First-principles data

We ran DFT-PBEsol on CsRbAu₂F₈ in Imm2, No. 44 and found that its ε_∞ (isotropic average) is 2.557 and its zero-frequency electronic refractive index (directional average) is 1.599.
When CdTe (+1.6% uniaxial strain along [110], other dimensions held) is calculated with hybrid DFT (HSE06) (remark: without LO-TO splitting), the highest optical phonon frequency at Γ is 133 1/cm. Experimentally, unstrained CdTe (F-43m) has a highest zone-centre phonon of 141 cm⁻¹ (Raman scattering).
We ran SevenNet-0 (machine-learned potential) on MgYPdAg in F4̄3m, No. 216 and found that its E_f is -0.55 eV per atom.
When Na₂MgZnSTe₂ in Cm, No. 8 is calculated with DFT (LDA), the theoretical VBM–CBM gap is 1.69 eV.
When MgZn₂S₃ in R3m, No. 160 is calculated with DFT (LDA) (remark: doubtful: it includes the strain energy of another functional's geometry), the E_f is -1.08 eV per atom.
When Ba₂In₃Ge in R3̄m, No. 166 is calculated with WC, the theoretical VBM–CBM gap is 0.00 eV.
We ran DFT-PBEsol on Hg3ZnSe2Te2 in R3m and found that its bulk modulus B_0 is 48 GPa.
When NbW₂B₆ in R3̄m, No. 166 is calculated with HISS (remark: doubtful: the cell and its end members may not have kept one structure), the energy relative to the composition-weighted average of NbB₂ and WB₂ in their P6/mmm forms is -30.25 meV/atom.
We ran hybrid DFT (HSE06) on stannite-type Cu₂HgSiTe₄ and found that its lattice constant a is 6.156 Å, its c is 11.91 Å, its crystal density is 6.373 g/cc, its mean nearest-neighbour distance is 2.591 Å and its average bond length from Cu to its 4 closest atoms is 2.593 Å. In the lab, it shows a = 6.092, c = 11.831 Å (tetragonal) and a density of 6.5416 g/cm³ (tetragonal, calculated from X-ray cell).
We ran r²SCAN+D3(BJ)-ATM on CaInAlSe₄ in I4̄, No. 82 (remark: doubtful: it includes the strain energy of another functional's geometry) and found that its E_f is -1.22 eV per atom.
We ran AM05+SOC on Cu₂Pt in Fd3̄m, No. 227 and found that its density of states N(E) averaged over approximately E_F ± 0.2 eV is 0.363 states/eV per atom.
We ran DFT-PBEsol on SrZrP₂O₈ in C2/m, No. 12 (remark: without LO-TO splitting) and found that its highest optical phonon frequency at Γ is 1180 1/cm.
When Zr₄PdAg₃ in P4/mmm, No. 123 is calculated with DFT (LDA) (remark: doubtful: it includes the strain energy of another functional's geometry), the E_f is -0.21 eV per atom.
When N2SeS2O2 in C2/c (at 0.5 GPa) is calculated with rVV10, the atomic volume is 17.1 Å³/atom.
We ran DFT-PBEsol on Au₃AgNi₂ in P4/mmm, No. 123 and found that its magnetic moment per atom is 0.02 Bohr magnetons per atom.
We ran MACE-MPA-0 (machine-learned potential) on Sb₄BNAs₄ in I4̄, No. 82 and found that its elastic stiffness c44 is 0.72 GPa, its isotropic Poisson ratio (VRH) is 0.449, its v_L (polycrystal) is 2.485 km s⁻¹, its transverse wave speed c_T in a polycrystalline solid is 0.755 km s⁻¹ and its Debye temperature from elastic wave velocities is 88.83 K.
We ran DFT (LDA) on RhInBr₆ in C2, No. 5 (remark: doubtful) and found that its conduction-band effective mass is 1.47 m0.
We ran PET-OMAD-S (machine-learned potential) on Ta3MoAsP3 in Amm2 and found that its frequency of the lowest Γ-point optical mode (negative values denote imaginary frequencies) is 88.88 1/cm.
We ran DFT-PBEsol on BeZn₂O₃ in Cmc2₁, No. 36 and found that its E_f is -1.90 eV per atom.
When GaAl₂P₂As in I4̄m2, No. 119 is calculated with hybrid DFT (HSE06), the theoretical minimum vertical band gap is 2.505 eV.
We ran OFR2 on Sr2NiAl in R3m and found that its atomic volume is 31.7 Å³/atom.
When Sr₂PdAl₂Ga in P6̄m2, No. 187 is calculated with BLYP, the E_f is -0.69 eV per atom.
We ran DFT (r2SCAN) on beta-Ge₃N₄ and found that its theoretical minimum vertical band gap is 2.667 eV.
We ran hybrid DFT (HSE06) on KNa₂TlBrCl₃ in Pm, No. 6 (+1.5% biaxial strain in the (001) plane) and found that its theoretical minimum vertical band gap is 4.737 eV, its elastic strain energy is 1.148 meV/atom and its mean in-plane normal stress in the tension-positive convention is 0.418 GPa.
We ran DFT (r2SCAN) on HfPd₂Au in Fmmm, No. 69 and found that its atomic volume is 16.5 Å³/atom.
When Pt₃Mg₂Cu in P3̄m1, No. 164 is calculated with DFT-PBEsol, the elastic stiffness c33 is 285.2 GPa, the elastic stiffness c44 is 55.70 GPa, the isotropic Poisson ratio (VRH) is 0.349, the v_L (polycrystal) is 4.247 km s⁻¹, the transverse wave speed c_T in a polycrystalline solid is 2.047 km s⁻¹ and the Debye temperature from elastic wave velocities is 278.3 K.
When RbC2N2Br in C2/m (-0.75% biaxial strain in the (001) plane) is calculated with DSH, the theoretical VBM–CBM gap is 9.43 eV.
We ran DFT (LDA) on KNaCu₂Se₂ in P3̄m1, No. 164 and found that its Debye temperature from elastic wave velocities is 288.0 K.
We ran DFT (r2SCAN) on Mg₃Zn₂S₅ in R3m, No. 160 and found that its atomic volume is 21.4 Å³/atom.
We ran DFT (r2SCAN) on alpha-cristobalite SiO₂ in P4₁2₁2, No. 92 (+0.5% biaxial strain in the (001) plane) and found that its theoretical VBM–CBM gap is 6.30 eV. Experimentally, unstrained SiO2 (phase not stated) has a band gap of 8.6 eV.
We ran hybrid DFT (HSE06) on wurtzite GaAs in P63mc (+6.75% shear strain between [0001] and [11-20]) and found that its mean nearest-neighbour distance is 2.442 Å, its minimum first-shell distance around Ga is 2.442 Å and its largest Ga–ligand distance in the first coordination shell is 2.478 Å.
When CaGaH₅ in P2₁, No. 4 (+3% biaxial strain in the (001) plane, other dimensions held) is calculated with DFT (r2SCAN), the mean nearest-neighbour distance is 1.820 Å, the minimum first-shell distance around H is 1.563 Å and the largest H–ligand distance in the first coordination shell is 2.624 Å.